Calculated properties

monoclinic Ag9In2Sb (#10) by PBEsol → density 10.14 g/cm³, mean distance to the nearest neighbour 2.916 Å, lattice constant a 5.899 Å, lattice constant b 4.144 Å, lattice constant c 9.315 Å, β of the conventional cell 108.1 °
CuGe2SnO5 (P3m1), +1.5% biaxial strain in the (0001) plane, other dimensions held by rev-vdW-DF2 → net magnetic moment 0.03 μB per atom
Ga2PAs (P-4m2), on the lattice of In2PAs by GFN1-xTB (tight binding) → shear modulus (Hill average) 25.42 GPa, Young's modulus (Hill average) 58.37 GPa, elastic constant C11 63.70 GPa, elastic constant C12 6.85 GPa, elastic constant C13 12.75 GPa, elastic constant C33 56.65 GPa
NaCl by PBE (remark: doubtful; without LO-TO splitting) → highest zone-center phonon frequency 154 cm⁻¹ [measured: NaCl (Fm-3m): highest zone-centre phonon = 164 cm⁻¹ (film, far-infrared transmission)]
hexagonal WMo3N4 (#187), -4.5% uniaxial strain parallel to [0001] by PBE → density of states within about 0.2 eV of the Fermi level 0.373 states/eV per atom
monoclinic Pb5SnS4Se2 (#12) by PW91 (remark: doubtful: it includes the strain energy of another functional's geometry) → formation energy -0.54 eV per atom
orthorhombic Zn7SSe6 (#44), -1.2% uniaxial strain parallel to [100] by PET-OMAD-S (machine-learned potential) → energy relative to the unstrained cell 0.798 meV/atom, uniaxial stress, positive in tension -0.974 GPa
As4Se3S3, sheet, +1% uniaxial strain along a shortest lattice vector by PBE → mean electron effective mass 1.07 electron masses
tetragonal RuCoNi2Si8 (#99) by PW91 → density of states within about 0.4 eV of the Fermi level 0.286 states/eV per atom
hexagonal MoSeTe (#186) by LDA → hole mass (harmonic mean over directions) 1.089 m_e
tetragonal KBrF4 (#140) by r2SCAN+D3(BJ) (remark: doubtful: it includes the strain energy of another functional's geometry) → formation energy -1.79 eV per atom [measured: formation enthalpy = -967.4 kJ/mol (quoted from Shagalov's 2010 dissertation)]
NiTi2S2Se2 (C2/m) by SevenNet-0 (machine-learned potential) (remark: without LO-TO splitting) → highest zone-center phonon frequency 322 cm⁻¹
Mo2S3Se, sheet by PBEsol+SOC (remark: doubtful) → ionization potential 5.50 eV
monoclinic Pb4C3Ge (#8) by PBE → density 9.194 g/cm³, mean distance to the nearest neighbour 2.108 Å, lattice constant a 12.42 Å, lattice constant b 2.945 Å, lattice constant c 9.476 Å, β of the conventional cell 102.4 °
rhombohedral Cd6As3Bi (#166) by MACE-MPA-0 (machine-learned potential) → volume 27.9 Å³ per atom
BaCaTiO4 (I4mm) by PBEsol → density 4.958 g/cm³, mean distance to the nearest neighbour 2.119 Å, lattice constant a 3.908 Å, lattice constant c 12.69 Å, mean distance from the Ca site to its 9 nearest neighbours 2.653 Å
rhombohedral BiSbSe3 (#160) by PBE+D4 → lowest optical phonon at the zone centre (negative if imaginary) 51.40 cm⁻¹
hexagonal VSn2 (#181), +2.4% uniaxial strain parallel to [0001] by PBEsol → mean transverse strain -0.515 %
half-Heusler TiPtGe (F-43m), -0.5% biaxial strain in the (111) plane by r2SCAN → lowest optical phonon at the zone centre (negative if imaginary) 197.5 cm⁻¹
chalcopyrite CuGaSe2 (I-42d), at 3 GPa by PBE → lowest optical phonon at the zone centre (negative if imaginary) 58.31 cm⁻¹
Ta2Nb3As5 (C2/m) by r2SCAN → mean distance from the As site to its 6 nearest neighbours 2.716 Å
hexagonal In2SeS (#187) by HSE06 → calculated smallest direct gap 1.242 eV
tetragonal Ca2TiVO6 (#123) by r2SCAN → formation energy -3.22 eV per atom
tetragonal In2GaAs3 (#119), at the lattice parameters of In2GaP3 by r2SCAN → calculated band gap 0.89 eV